Sn2WMoSe8 (Imm2) (uniaxial strain ε = -1.2% along [001]) was studied in r2SCAN+rVV10, where its volume equals 23.1 Å³ per atom.

Within r2SCAN+D3(BJ), CsCl-type CsAu (uniaxial strain ε = -2.4% along [001]) (remark: doubtful) is found to have an electron effective mass of 0.25 electron masses.

In3GaSe3S (P3m1) (+3% biaxial strain in the (0001) plane) was studied in GW (G0W0 from PBE) (remark: doubtful: the gap is so narrow that the bands may be crossed or inverted), where its computed smallest direct gap equals 0.079 eV.

B20 RuGe (P213) (ε_biax = -1.5% in the (001) plane) was studied in PBEsol, where its volume equals 13.9 Å³ per atom.

Within r2SCAN, BaCaAsI (Pmm2) is found to have a formation energy of -1.41 eV per atom.

Within HSE06@PBE, MgZn2O3 (Cm) (Cm chemical order, 44% hetero-pairs) is found to have a computed smallest direct gap of 3.436 eV. In experiments on MgZn2O3 (alloy, P63mc), the band gap is 3.99 eV (film, optical transmission).

A sheet of VSe2 (-1% biaxial strain in its plane) was studied in PBEsol, where its magnetic moment equals 0.30 μB per atom.

Mg2TiSn3O10 (Cm) (ε_biax = +1.5% in the (001) plane) was studied in rigid-ion Morse (force field), where its energy relative to the unstrained cell equals 5.727 meV/atom and its mean in-plane stress, positive in tension equals 4.713 GPa.

GeSiO4 (I-4) (ε_biax = -1.5% in the (110) plane) was studied in PET-OMat-S (machine-learned potential), where its volume equals 15.6 Å³ per atom.

Hf2ZrMoN4 (Pmm2) was studied in r2SCAN (remark: doubtful: it includes the strain energy of another functional's geometry), where its formation energy equals -1.59 eV per atom.

NiPdSi (F-43m) (constrained to the PtPdSi lattice) was studied in PBE, where its magnetic moment equals 0.00 μB per atom.

Within HSE06, CoSb3 skutterudite is found to have a computed band gap of 0.75 eV. As measured, it has a band gap of 0.2 eV (skutterudite, approximate).